Simulation summary

Q: What does r2SCAN+D3 give for Nb?
A: The speed of sound for longitudinal waves is 4.97 km/s, the shear wave velocity is 1.70 km/s and the θ<sub>D</sub> is 209 K.
As measured, it has a longitudinal speed of sound of 5.033 km/s (bcc, polycrystal, textured, <110> along BD), a transverse speed of sound of 2.1 km/s (polycrystal, 293 K) and a Debye temperature of 277 K (low-temperature limit).

Task: estimate the optB86b-vdW result for orthorhombic CuCs<sub>2</sub>Cl<sub>4</sub> (Pnma).
Answer: speed of sound for longitudinal waves 2.55 km/s, shear wave velocity 1.25 km/s and θ<sub>D</sub> 129 K

Task: estimate the DFT (r2SCAN) result for cubic CoSe2 (Pa-3).
Answer: speed of sound for longitudinal waves 4.86 km/s, shear wave velocity 2.81 km/s and θ<sub>D</sub> 361 K
In experiments on it, the Debye temperature is 345 K (calorimetric, low-temperature specific heat).

Q: What does revTPSS give for B33 NiZr?
A: The speed of sound for longitudinal waves is 5.19 km/s, the shear wave velocity is 2.29 km/s and the θ<sub>D</sub> is 296 K.
Experimentally, NiZr (Cmcm) has a Debye temperature of 270 K (CrB type).

Task: estimate the DFT (r2SCAN) result for matlockite-type BaClF (P4/nmm).
Answer: speed of sound for longitudinal waves 4.05 km/s, shear wave velocity 2.14 km/s and θ<sub>D</sub> 249 K

Task: estimate the RPBE result for rock-salt RbF.
Answer: speed of sound for longitudinal waves 3.17 km/s, shear wave velocity 1.81 km/s and θ<sub>D</sub> 202 K
As measured, it has a longitudinal speed of sound of 3.42 km/s (rock salt, polycrystal), a transverse speed of sound of 1.828 km/s (rock salt, 295 K, Hill average of single-crystal constants, ultrasonic pulse) and a Debye temperature of 212 K (NaCl structure, 298 K, from elastic constants, from room-temperature elastic constants).

Q: What does revPBE give for europium zinc phosphide (EuZn2P2) (#164)?
A: The speed of sound for longitudinal waves is 4.52 km/s, the shear wave velocity is 2.69 km/s and the θ<sub>D</sub> is 323 K.

Q: What does r2SCAN+rVV10 give for rock-salt KCl (Fm-3m)?
A: The speed of sound for longitudinal waves is 4.18 km/s, the shear wave velocity is 2.32 km/s and the θ<sub>D</sub> is 235 K.
When it is measured, the longitudinal speed of sound is 3.93 km/s (from the elastic moduli and density), the transverse speed of sound is 2.175 km/s (295 K, Voigt-Reuss-Hill average of measured elastic constants) and the Debye temperature is 224 K (from elastic constants).

Task: estimate the MS2 result for cubic Bi<sub>4</sub>Pd<sub>3</sub>Ce<sub>3</sub> (I-43d).
Answer: speed of sound for longitudinal waves 3.65 km/s, shear wave velocity 1.94 km/s and θ<sub>D</sub> 223 K

Q: What does DFT-PBEsol give for orthorhombic Sb<sub>2</sub>Se<sub>3</sub>?
A: The speed of sound for longitudinal waves is 2.79 km/s, the shear wave velocity is 1.52 km/s and the θ<sub>D</sub> is 163 K.
Experimentally, Sb2Se3 (Pnma) has a Debye temperature of 240 K (80 K).

Q: What does DFT (r2SCAN) give for corundum-type Ti<sub>2</sub>O<sub>3</sub>?
A: The speed of sound for longitudinal waves is 8.83 km/s, the shear wave velocity is 4.58 km/s and the θ<sub>D</sub> is 701 K.
Experimentally, it has a longitudinal speed of sound of 8.535 km/s (α-Al2O3 type, 296 K, Hill average of single-crystal constants, ultrasonic pulse), a transverse speed of sound of 4.529 km/s (α-Al2O3 type, 300 K, Hill average of single-crystal constants, ultrasonic pulse) and a Debye temperature of 674 K (calorimetric, specific heat).

Q: What does optB88-vdW give for tetragonal Cu<sub>2</sub>CaBa<sub>2</sub>Tl<sub>2</sub>O<sub>8</sub> (I4/mmm)?
A: The speed of sound for longitudinal waves is 4.61 km/s, the shear wave velocity is 2.55 km/s and the θ<sub>D</sub> is 342 K.
As measured, Cu2CaBa2Tl2O8 (I4/mmm) has a Debye temperature of 260 K (calorimetric).

Task: estimate the DFT (r2SCAN) result for NaBrO3 (P213).
Answer: speed of sound for longitudinal waves 4.18 km/s, shear wave velocity 2.38 km/s and θ<sub>D</sub> 321 K
Experiment gives it a longitudinal speed of sound of 3.954 km/s (cubic, single crystal, 298 K, Hill average of single-crystal constants, adiabatic, ultrasonic pulse), a transverse speed of sound of 2.235 km/s (cubic, single crystal, 298 K, Hill average of single-crystal constants, adiabatic, ultrasonic pulse) and a Debye temperature of 247 K.

Q: What does BEEF-vdW give for roquesite (InCuS<sub>2</sub>)?
A: The speed of sound for longitudinal waves is 4.51 km/s, the shear wave velocity is 2.32 km/s and the θ<sub>D</sub> is 272 K.
When it is measured, the Debye temperature is 273 K (chalcopyrite, low-temperature limit, T to 0 K).

Task: estimate the LAK result for cubic IrSb<sub>3</sub> (Im-3).
Answer: speed of sound for longitudinal waves 4.51 km/s, shear wave velocity 2.69 km/s and θ<sub>D</sub> 296 K
When IrSb3 (Im-3) is measured, the longitudinal speed of sound is 4675 m/s (skutterudite, 298 K, ultrasonic), the transverse speed of sound is 2717 m/s (skutterudite, 298 K, ultrasonic) and the Debye temperature is 303 K (skutterudite).

Q: What does r2SCAN+D3 give for alpha-Bi2O3 (P21/c)?
A: The speed of sound for longitudinal waves is 3.38 km/s, the shear wave velocity is 1.86 km/s and the θ<sub>D</sub> is 239 K.
Experimentally, Bi2O3 (P21/c) has a Debye temperature of 316 K (α).